NbCr3C4 (space group Pm-3m) was studied in GGA-PBEsol, where its longitudinal wave velocity of the polycrystalline aggregate equals 7.953 km s⁻¹, its polycrystalline shear wave velocity equals 4.548 km s⁻¹ and its Θ_D (elastic) equals 719.4 K.

Within PET-OMAD-S (machine-learned potential), HfZr2Mg3 (space group #139) is found to have a mean atomic volume of 20.9 Å³/atom.

γ-InSe (space group R3m) (-1.2% biaxial strain in the (10-10) plane) was studied in HSE06+D3, where its strain along the (10-10) plane normal equals 0.561 %.

Within HSE12s, PtTe2 (space group P-3m1) (-1% biaxial strain in the (0001) plane) is found to have a calculated energy gap of 0.00 eV. When PtTe2 (layered 1T, P-3m1) is measured, the band gap is 0.5 eV (monolayer, scanning tunneling spectroscopy).

Ta3Ag2 (space group #139) (in the Ta3Cu2 lattice) was studied in vdW-DF3-opt1, where its mean density of states in a window of roughly ±0.2 eV centred on E_F equals 0.538 states/eV per atom.

Ni3Sn2Sb (space group #63) was studied in PET-OMat-S (machine-learned potential) (remark: without LO-TO splitting), where its highest phonon wavenumber at q = 0 (without LO–TO splitting) equals 267 cm^-1.

FePt5 (space group #65) (FM state) was studied in r²SCAN (remark: doubtful: it includes the strain energy of another functional's geometry), where its ΔH_f equals -0.21 eV/atom.

Within DFT-LDA, HfPdNiAl (space group #186) is found to have a mean atomic volume of 14.9 Å³/atom.